NbP (space group I41md), dilute S solute by r2SCAN meta-GGA (remark: it replaces P; with a chemical potential of -1.6 eV for the replaced atom) → solution energy relative to the elemental solute -1.87 eV
Fe$_5$Si$_2$B (space group I4/mcm, #140), boron–silicon anti-site defect pair, charge: 0 by r2SCAN meta-GGA → ΔE for site exchange of a nearby atom pair 0.61 eV
GdGa0.625Sc0.375O3 (space group Pnma), random alloy by r2SCAN meta-GGA → V/N 11.7 Å³/atom
SrTiO$_3$ (space group R-3c, #167), (10-11) surface plane, top layer half a plane of SrO, then O by r2SCAN meta-GGA → tensile surface stress τ averaged over in-plane directions -0.8 N/m
Cu$_2$HgGe$_{0.267}$Sn$_{0.733}$S$_4$ (space group I-42m, #121), random mixed crystal by HSE06 hybrid DFT → calculated E$_g$ bowing factor 0.04 eV
BaSn$_5$ (space group P6/mmm, #191), (11-20) surface plane, top layer BaSn$_5$, then BaSn$_5$ by r2SCAN meta-GGA → displacement of surface barium atoms away from the middle of the slab -0.25 angstrom
Ba$_8$V$_7$O$_{22}$ (space group C2/m, #12) by r2SCAN+U → V/N 15.0 Å³/atom; vs experimental value: Ba8V7O22 (R-3m): volume 14.90 Å³/atom (diffraction)
Ca$_2$Ti$_3$O$_8$ (space group C2/m, #12), $\mathrm{Li_{Ca}}$ defect by HSE06 hybrid DFT → (+2/+1) double donor level above the valence band 0.88 eV, (+2/+1) double donor level below the conduction band 3.54 eV, (+1/-1) transition level above the valence band 1.22 eV, (+1/-1) transition level below the conduction band 3.20 eV
Cu$_2$CdSnSe$_2$S$_2$ (space group Fmm2, #42), $\mathrm{Mg_{Cu}}$ defect, in the growth that favours it most by r2SCAN with HSE06 band edges → defect formation energy at the valence band maximum (q = +1) -0.03 eV, defect formation energy at the valence band maximum (q = 0) 0.81 eV
cubic Y$_2$O$_3$, $\mathrm{F_{O}}$-$\mathrm{Al_{Y}}$ by HSE06 hybrid DFT (remark: shallow levels aren't counted) → q$_{max}$ (most positive stable charge) 2 e, most negative stable charge state -1 e
HgCdO2 (space group R-3m), La on Hg's site by r2SCAN with HSE06 band edges (remark: further charges may be stable) → unpaired-electron count n$_{unp}$ at a net charge of +1 0.00, unpaired-electron count n$_{unp}$ at a net charge of 0 1
Mn$_2$FeSi (space group F-43m, #216), (100) surface plane, top layer MnFe, then MnSi and, on the other side, top layer MnSi, then MnFe by r2SCAN meta-GGA → γ$_{avg}$ 2.13 J m⁻², tensile surface stress averaged over both faces and all in-plane directions 3.2 N/m